DFT results

MnCrBO4 (space group Pnma) by r2SCAN+U => maximum local moment m_max 4.20 μ_B, saturation magnetization 0.00 T, energetic preference for ferromagnetism over the lowest-lying alternative ordering -24 meV per magnetic atom
rhombohedral Bi1 Li1 O3 (space group R-3, rhombohedral) by r2SCAN => bulk modulus K 68 GPa
hexagonal In1 Mo1 N2 (space group P6_3/mmc, hexagonal) by r2SCAN => volume per atom 13 Å3/atom
BaSrHfFePN2H (space group P4/nmm) by r2SCAN => maximum local moment m_max 2.92 μ_B, saturation magnetization 0.00 T, magnitude of the spin polarization at the Fermi level 0.00 %, energetic preference for ferromagnetism over the lowest-lying alternative ordering -359 meV per magnetic atom
tetragonal Be1 Cl4 Li2 (space group P-42c, tetragonal) by r2SCAN0 => computed smallest direct gap 8.62 eV, density 1.43 g/cm^3
tetradymite (Bi2Te2S) (space group R-3m) by r2SCAN+D4 => volume per atom 32 Å3/atom [observed: volume 32.29 Å³/atom (diffraction)]
monoclinic F1 O2 V1 (space group Cc, monoclinic) by HSE06 => computed band gap E_g 2.9 eV
monoclinic Ag1 Mg2 O8 P2 (space group P2_1/c, monoclinic) by HSE06 => computed band gap E_g 2.1 eV
tetragonal C1 Mn2 N3 (space group P-4m2, tetragonal) by r2SCAN+rVV10 => computed band gap E_g 0.0 eV
orthorhombic Al1 As1 O6 Zn2 (space group Cmcm, orthorhombic) by r2SCAN+rVV10 => density 5.23 g/cm^3, energy above the lowest-energy combination of other phases 34 meV atom⁻¹
trigonal Ba1 Ge2 (space group P-3m1, trigonal) by r2SCAN+rVV10 => computed band gap E_g 0.0 eV [observed: Ba1 Ge2 (orthorhombic, Pnma): band gap 1.0 eV]
triclinic In2 S5 Sn1 (space group P-1, triclinic) by r2SCAN+rVV10 => formation energy from the elements -0.6 eV per atom
tetragonal La2 Mg2 Te5 (space group P-4m2, tetragonal) by r2SCAN+rVV10 => density 5.14 g/cm^3, energy above the lowest-energy combination of other phases 28 meV atom⁻¹, atomization energy per atom 4.21 eV per atom
tetragonal Mg4 O5 V1 (space group I4/mmm, tetragonal) by r2SCAN => maximum local moment m_max 2.12 μ_B, saturation magnetization 0.00 T, energetic preference for ferromagnetism over the lowest-lying alternative ordering -262 meV per magnetic atom
trigonal Mo1 Ni2 Se5 (space group P3m1, trigonal) by r2SCAN+rVV10 => maximum local moment m_max 0.64 μ_B, saturation magnetization 0.01 T, magnitude of the spin polarization at the Fermi level 5 %
orthorhombic As5 Cd2 Th7 (space group Cmmm, orthorhombic) by r2SCAN => G 36 GPa, Young's modulus 96 GPa